DFT results

As measured, the (110) surface of GaP (F-43m) has an ionisation energy of 6.01 eV ((110) face). Within DFT (PBEsol), the (110) surface of zinc-blende GaP in F-43m (15.4 Å film) is found to have a valence band maximum below the vacuum level of 5.29 eV.
The (100) facet of ZnSnO₃ (zinc metastannate) in #12 (6.3 Å film) was studied in HSE06@PBE, where its valence band maximum below the vacuum level equals 7.62 eV.
Ga₂AsCl (100) in #31 (7.9 Å film) was studied in DFT (PBEsol), where its valence band maximum below the vacuum level equals 5.30 eV.
PbSnSeTe (112̄0) in #160 (4.5 Å film) was studied in HSE06@PBE, where its valence band maximum below the vacuum level equals 5.00 eV.